First-principles data

RuAs₄ (space group P2₁/c) was studied in DFT-r2SCAN, where its r2SCAN-calculated gap in the absence of spin-orbit effects equals 0.28 eV.
Within DFT-r2SCAN, Ca₂AgBiS₄ (space group Fmm2) is found to have a r2SCAN-calculated gap in the absence of spin-orbit effects of 0.94 eV.
Within DFT-r2SCAN, C₂₀H₂₄N₂O₁₀ (space group P1̄) is found to have a r2SCAN-calculated gap in the absence of spin-orbit effects of 2.47 eV.
YCuOTe (space group P4/nmm) was studied in DFT-r2SCAN, where its r2SCAN-calculated gap in the absence of spin-orbit effects equals 1.64 eV.
Experimentally, ThNCl (P4/nmm) has a band gap of 3.79 eV (UV-vis diffuse reflectance). ThNCl (space group P4/nmm) was studied in DFT-r2SCAN, where its r2SCAN-calculated gap in the absence of spin-orbit effects equals 2.82 eV.
C₂₃H₂₂BrN₃O₃ (space group P1) was studied in DFT-r2SCAN, where its r2SCAN-calculated gap in the absence of spin-orbit effects equals 3.31 eV.
LaCu₃Se₃ (space group P3̄1m) was studied in DFT-r2SCAN, where its r2SCAN-calculated gap in the absence of spin-orbit effects equals 1.34 eV.
Within DFT-r2SCAN, C18H8Ag3N3O3 (space group C2/c) is found to have a r2SCAN-calculated gap in the absence of spin-orbit effects of 2.14 eV.